Simulation summary

Within PET-OMAD-S (machine-learned potential), In3As2Sb (space group P3m1) is found to have an E_form of -0.14 eV atom⁻¹. TiSnS3Se (space group P3m1) (+2.4% (0001) biaxial strain) was studied in r2SCAN+rVV10, where its strain energy per atom equals 12.30 meV atom⁻¹ and its average in-plane stress (tensile positive) equals 3.592 GPa. CdBeF4 (space group Cmmm) was studied in PBE+U, where its average electron effective mass equals 0.52 m0. BiPO2Se2 (space group Cmmm) was studied in optB88-vdW, where its near-Fermi-level density of states (DOS, window half-width ≈ 0.2 eV) equals 0.326 states/eV per atom. Within HSE06@PBE, Rb2KAsF6 (space group Fm-3m) (+1.5% shear deformation between [001] and [110]) is found to have a computed bandgap of 5.95 eV. Sr4AuInN2 (space group Amm2) was studied in PBEsol, where its E_form equals -0.60 eV atom⁻¹. SiGeO4 (space group Cmmm) (-2.25% (001) biaxial strain) was studied in PET-MAD-S 1.6+D3(BJ) (machine-learned potential), where its strain energy per atom equals 13.61 meV atom⁻¹ and its average in-plane stress (tensile positive) equals -12.01 GPa. rutile-type MnF2 was studied in PW91 (remark: not the ground state; without LO-TO splitting), where its ω_max(Γ) equals 467 cm^-1. Experimentally, it has a highest zone-centre phonon of 476 cm⁻¹ (rutile, single crystal, 298 K, B2g, highest Raman-active mode; infrared modes not listed, Raman scattering). Within PBE, Hf3MoN2 (hafnium molybdenum nitride) (space group Cc) is found to have a density of 12.65 g/cm3, an average nearest-neighbor distance ⟨dNN⟩ of 2.187 Å, an a of 6.218 Å, a lattice parameter b of 11.09 Å, a c of 5.887 Å and a cell angle beta (conventional cell) of 121.5 degrees. Within LDA, the Mn-Fe-Co compound Mn3FeCo12 (space group P4/mmm) is found to have an E_form of -0.01 eV atom⁻¹. Within PBE, NbWMoSi6 (niobium tungsten molybdenum silicide) (space group Fmm2) (+2.4% (001) biaxial strain) is found to have a near-Fermi-level density of states (DOS, window half-width ≈ 0.2 eV) of 0.307 states/eV per atom, a strain energy per atom of 23.26 meV atom⁻¹ and an average in-plane stress (tensile positive) of 10.66 GPa. CdCl2 (cadmium chloride) (space group R-3m) was studied in PBEsol+D3(BJ), where its computed minimum direct band gap equals 3.681 eV. Experimentally, CdCl2 (R-3m) has a band gap of 6.4 eV (single crystal, near-normal-incidence reflectance). Within PBEsol, Al5P3As2 (space group R3m) (+4.5% (0001) biaxial strain) is found to have an atomic volume of 22.9 Å3/atom. Within PBEsol, NiO (space group R-3m) is found to have an elastic stiffness coefficient c44 of 102.0 GPa, a largest atomic spin magnetic moment of 1.289 μ_B, a polycrystalline Poisson's ratio ν (Hill average) of 0.347, a longitudinal sound velocity vl (polycrystalline) of 6.765 km s⁻¹, a polycrystalline transverse sound velocity of 3.277 km s⁻¹ and a Debye temperature from elastic constants of 532.2 K. Experiment gives it an ordered moment of 2 μB (rhombohedral, for Ni, neutron diffraction), a Poisson's ratio of 0.278 (trigonal, single crystal, 296 K, Hill average from single-crystal constants, ultrasonic pulse), a longitudinal speed of sound of 6.58 km/s (trigonal, single crystal, 296 K, Hill average from single-crystal constants, ultrasonic pulse), a transverse speed of sound of 3.614 km/s (trigonal, single crystal, 300 K, Hill average from single-crystal constants, ultrasonic pulse) and a Debye temperature of 571.8 K (trigonal, single crystal, 300 K, from elastic constants, ultrasonic pulse). GaSb (gallium antimonide) was studied in PBE, where its isotropic shear modulus μ (Hill approximation) equals 28.46 GPa, its Hill-averaged Young's modulus equals 70.74 GPa, its elastic stiffness coefficient c11 equals 72.85 GPa, its elastic stiffness coefficient c12 equals 32.26 GPa, its elastic stiffness coefficient c44 equals 35.71 GPa and its polycrystalline Poisson's ratio ν (Hill average) equals 0.242. In experiments on it, the shear modulus is 34 GPa (polycrystal, 298 K), the Young's modulus is 76 GPa (sphalerite), the C11 is 88.39 GPa (single crystal, 298 K), the C12 is 40.4 GPa (cubic, 298 K), the C44 is 43.2 GPa (zinc blende, 300 K) and the Poisson's ratio is 0.248 (isotropic average of measured elastic constants). A sheet of FeRhO4 (on the lattice of FeCoO4) was studied in PBE, where its magnetic moment per atom equals 0.47 μB per atom.